Crystal & Symmetry & Case & Method & Remark & Result & measured \\
\hline
MgI2 (magnesium diiodide) & - & atomically thin sheet, +1.6% in-plane uniaxial strain perpendicular to the shortest lattice vector, other dimensions fixed & GGA-PBEsol & - & VBM depth below vacuum 6.41 eV & - \\
BiCoO3 (bismuth cobaltate) & R3c & biaxial ε_∥ = -1%, (0001) plane & MACE-MPA-0 (machine-learned potential) & - & elastic strain energy 1.433 meV atom⁻¹; ⟨σ_∥⟩ (tension positive) -1.685 GPa & - \\
Se & P3121 & - & DFT-LDA & without LO-TO splitting & maximum zone-center phonon frequency (no LO-TO splitting) 198 cm⁻¹ & highest zone-centre phonon 237 cm⁻¹ (trigonal selenium, single crystal, A1, Raman) \\
InScN2 & P-4m2 & - & GGA-PBE & - & mean atomic volume 15.3 A^3/atom & - \\
BiScO3 (bismuth scandium oxide) & Pnma & - & SevenNet-l3i5+D3(BJ) (machine-learned potential) & - & relative total energy (P3m1 phase taken as zero) -165.0 meV atom⁻¹ & - \\
Sc2AlIn3N6 & P1 & biaxial ε_∥ = -1.5%, (010) plane & CHGNet 0.3.0 (machine-learned potential) & - & mean atomic volume 14.5 A^3/atom & - \\
Zr2CN & P4/mmm & - & DFT-LDA & without LO-TO splitting & maximum zone-center phonon frequency (no LO-TO splitting) 529 cm⁻¹ & - \\
RuMoN2 & R-3m & at 2 GPa & PBE+SOC & - & calculated energy band gap 0.00 eV & - \\
SiGe & P-6m2 & under an applied pressure of 1 GPa & GGA-PBE & - & mean atomic volume 21.8 A^3/atom & - \\
HfZrF8 & P2 & - & PET-MAD-S 1.6+D3(BJ) (machine-learned potential) & - & mean atomic volume 12.0 A^3/atom & - \\
Pb4Sb2O & I4/mmm & - & MACE-MPA-0 (machine-learned potential) & - & heat of formation -0.27 eV atom⁻¹ & - \\
NbCo2Al & P4/mmm & - & r²SCAN & without LO-TO splitting & maximum zone-center phonon frequency (no LO-TO splitting) 359 cm⁻¹ & - \\
ZnSiO3 (zinc metasilicate) & R32 & biaxial ε_∥ = -1%, (0001) plane & GGA-PBEsol & - & lattice constant a 4.867 Å; c-axis length 12.85 Å; theoretical density 5.348 g/cm^3; avg. NN distance r_NN 1.830 Å; minimum distance from O to its nearest neighbors 1.781 Å; maximum distance from O to its first-shell neighbors 1.935 Å & unstrained ZnSiO3 (amorphous): density 3.86 g/cm³ (glass) \\
TiSiC2 & R3m & -0.8% [0001] uniaxial strain & GGA-PBEsol & - & avg. transverse strain ε_T 0.182 % & - \\
Y2O3 & P-3m1 & on the lattice of La2O3 & GGA-PBE & - & lowest zone-centre optic mode frequency (negative when imaginary) -92.18 cm⁻¹; ⟨ε_∞⟩ 4.459 & unstrained Y2O3 (Ia-3): electronic permittivity 3.64 \\
CdHgSeTe & Pmm2 & biaxial ε_∥ = -2%, (001) plane & revPBE+D3(BJ) & - & elastic strain energy 2.622 meV atom⁻¹; ⟨σ_∥⟩ (tension positive) -0.673 GPa & - \\
Mn2NiZnAl4 & Pmmm & - & GGA-PBE & - & net magnetization 0.56 Bohr magnetons per atom & - \\
rock-salt NaBr & Fm-3m & -0.75% biaxial strain in the (111) plane & PBE+SOC & - & elastic strain energy 0.334 meV atom⁻¹; ⟨σ_∥⟩ (tension positive) -0.268 GPa & - \\
fcc copper & - & - & GGA-PBEsol & - & mean atomic volume 11.2 A^3/atom & volume 11.81 Å³/atom (diffraction) \\
SnGe3 & P-3m1 & biaxially strained by +4.5% in the (0001) plane, cell otherwise fixed & HSE & doubtful: the step to a band edge, which was taken from another method's bands, may not hold here & calculated energy band gap 0.00 eV & - \\
Cd5Zn3S4Se4 & Cm & - & revTPSS & - & m_h* (harmonic average over directions) 0.285 m_e & - \\
lonsdaleite (carbon) & - & biaxial ε_∥ = +2%, (0001) plane & GW (G0W0 from PBE) & - & calculated lowest direct band-gap energy E_dir 6.349 eV & C (Fd-3m): smallest direct gap 7.06 eV (extrapolated to 0 K, by spectroscopic ellipsometry, on type IIa diamond, or 7.14 eV by another analysis of the spectra) \\
ilmenite-type magnesium metasilicate & - & - & HSE03 & - & calculated lowest direct band-gap energy E_dir 8.153 eV & MgSiO3 (enstatite, Pbca): band gap 8.8 eV (300 K, normal-incidence specular reflectance) \\
tetragonal SnTiO3 & - & - & GGA-PBE & - & calculated lowest direct band-gap energy E_dir 2.165 eV & - \\